Calculated properties

Task: estimate the OFR2 result for Sc1 Te4 (P4/mcc).
Answer: volume 31 Å³ per atom

As measured, AgAlS2 (P3m1) has a volume of 18.14 Å³/atom (diffraction).
Q: What does AM05 give for silver aluminium sulfide (Ama2)?
A: The volume is 21 Å³ per atom.

Q: What does PBEsol give for Hf5 Rh4 Sc1 (P4/mmm)?
A: The volume is 18 Å³ per atom.

Measurements on C10H6Se2 (P-1) find a volume of 12.25 Å³/atom (298 K, diffraction).
Q: What does PET-OMat-S+D3(BJ) (machine-learned potential) give for C10H6Se2 (P-1)?
A: The volume is 12 Å³ per atom.

In experiments on unstrained Br1 Mn1 S2 Sb1 (C2/m), the volume is 23.38 Å³/atom (diffraction).
Q: What does PBEsol give for Br1 Mn1 S2 Sb1 (C2/m) (under biaxial strain of -3% in the (001) plane)?
A: The volume is 21 Å³ per atom.

Task: estimate the r2SCAN+D3(BJ) result for As4 Ti1 (Cmmm).
Answer: volume 19 Å³ per atom

Task: estimate the BEEF-vdW result for Al1 Ba1 Li2 (Cmcm).
Answer: volume 29 Å³ per atom

As measured, C16H11BrO (P21/c) at ambient pressure has a volume of 10.64 Å³/atom (153 K, diffraction).
Q: What does r2SCAN+rVV10 give for C16H11BrO (P2_1/c) (at 1.5 GPa)?
A: The volume is 9 Å³ per atom.

Q: What does LDA give for Co5 Ir1 (P-62m)?
A: The volume is 11 Å³ per atom.

Q: What does PBEsol give for Ti2 W5 (C2/m)?
A: The volume is 16 Å³ per atom.

Task: estimate the PBEsol result for Fe1 Mn3 Pd4 (P2/m).
Answer: volume 14 Å³ per atom

Q: What does AM05+U give for lead nickelate (Pm-3m)?
A: The volume is 10 Å³ per atom.

Q: What does PBEsol give for ordered Hf0.5Ti0.5GeO4 (Imm2) (under biaxial strain of +0.75% in the (001) plane)?
A: The volume is 11 Å³ per atom.

Task: estimate the PET-OMat-S (machine-learned potential) result for ordered In0.5Ga0.5P (P3m1) (under biaxial strain of +1.5% in the (0001) plane).
Answer: volume 24 Å³ per atom

In experiments on CsCoCl3 (P63/mmc), the volume is 27.09 Å³/atom (diffraction).
Q: What does r2SCAN give for CsCoCl3 (P63/mmc)?
A: The volume is 27 Å³ per atom.

Q: What does r2SCAN give for Be1 Mg1 P4 Pb1 Sn1 (I-4)?
A: The volume is 23 Å³ per atom.